DFT results

MoAlB (C2/c, #15), Zn-on-Al substitution (Zn_Al), 1/10 substitution
functional: DFT-PBEsol
density of electronic states g(E) within roughly 0.4 eV on either side of the Fermi level: 0.223 states/eV per atom

Cr2SbTe (P-6m2), (11-20) surface, 4.0 Å film
functional: DFT (r2SCAN)
WF: 4.66 eV

Cd4Te3Se (P63mc, #186)
functional: HSE03
remark: doubtful: it includes the strain energy of another functional's geometry
CdTe–CdSe mixing energy (P63mc endmembers as reference): 7.430 meV/atom

Pb6Te2SSe3 (Cm, #8)
functional: DFT (r2SCAN)
remark: doubtful
electron effective mass m*: 0.21 m0

fluorite-type cobalt disilicide(110) surface, t_film = 7.5 Å
functional: DFT-PBEsol
density of electronic states g(E) within roughly 0.2 eV on either side of the Fermi level: 0.636 states/eV per atom

CdZnSe2 (R3m)
functional: Stillinger-Weber (force field)
cell volume per atom: 25.1 A^3/atom

ZnBi2O6(001) surface (P42/mnm, #136), t_film = 9.9 Å
functional: DFT-PBE
WF: 6.79 eV

Ti3Pd5 (P4/mmm)
functional: DFT-PBE
unit-cell parameter a: 3.301 Å
unit-cell edge length c: 11.52 Å
density: 8.934 g cm⁻³
average nearest-neighbour interatomic distance: 2.679 Å
separation of the closest pair of atoms: 2.628 Å
experimental value: a = 3.263, c = 11.436 Å (tetragonal tP8)

In2GaAlAs4 (Pmm2, #25), neutral Al monovacancy (V_Al), 32-atom simulation cell, with respect to the elemental phases
functional: DFT (LDA)
remark: doubtful: it includes the strain energy of another functional's geometry
defect formation enthalpy ΔHf: 4.20 eV

AuCu2Al (Pmmm, #47)
functional: vdW-DF2
remark: doubtful: it relaxed to a cell whose proportions differ from the given one's by over 8%
E_form: -0.16 eV per atom

aluminum nitride(10-10) surface, t_film = 10.8 Å
functional: DFT-PBEsol
surface energy: 2.33 J m-2

Cd3Hg2S5 (R3m, #160)
functional: hybrid DFT (HSE06)
calculated maximum bandgap in the neighbourhood of the Fermi energy: 1.243 eV
calculated ε(lowest unoccupied) − ε(highest occupied): 1.243 eV

In3Se2S, atomically thin sheet
functional: DFT (r2SCAN)
unit-cell parameter a: 3.985 Å
b-axis lattice constant: 20.69 Å
average nearest-neighbour interatomic distance: 2.600 Å
out-of-plane distance between the outermost atoms: 5.399 Å
mean In–neighbor distance (4 nearest neighbors): 2.657 Å

orthorhombic ZnGeN2 (Pna21), (100) surface, 13.6 Å film
functional: DFT-PBEsol
average nearest-neighbour interatomic distance: 1.860 Å
slab thickness between the outermost nuclei: 12.06 Å
separation of the closest pair of atoms: 1.754 Å

titanium monosilicide, film, in (010) orientation,, thickness ~12 Å, Ta replacing the outermost Ti atoms
functional: DFT-PBE
WF: 3.88 eV

Sn2TiO4 (P42/mbc, #135), Bi-on-Ti substitution (Bi_Ti), 1/4 substitution
functional: DFT-PBEsol
unit-cell parameter a: 8.506 Å
unit-cell edge length c: 6.208 Å
mean distance between the dopant and its 6 nearest neighbours: 2.286 Å
ΔV_atom/V_atom: 5.740 %

MgHgZn3S5(11-20) surface (R3m, #160), t_film = 7.8 Å
functional: PBE+D3
remark: doubtful: it includes the strain energy of another functional's geometry
surface energy: 0.65 J m-2

aluminum tetraoxycarbide (Cmc21, #36)
functional: MACE-MPA-0 (machine-learned potential)
cell volume per atom: 12.6 A^3/atom
experimental value: volume 12.46 Å³/atom (diffraction)

Na3Y3Se5S (Cm, #8)
functional: SevenNet-0 (machine-learned potential)
E_form: -1.74 eV per atom

InGaAl2Sb4 (R3m, #160)
functional: DFT-PBEsol
lowest zone-center optical phonon frequency (negative if imaginary): 30.08 cm⁻¹

molybdenum diselenide, atomically thin sheet
functional: hybrid DFT (HSE06)
VBM depth below vacuum: 5.76 eV

HfTaC2 (R-3m), (11-20) surface, 6.4 Å film
functional: PET-OMAD-S (machine-learned potential)
surface energy: 3.65 J m-2

Cd2SeTe (P3m1), (11-20) surface, 8.8 Å film
functional: DFT-PBEsol
remark: doubtful: it includes the strain energy of another functional's geometry
surface energy: 0.23 J m-2

InGa2As3 (Imm2), (100) surface, 10.2 Å film
functional: DFT-PBE
VBM depth below vacuum: 4.89 eV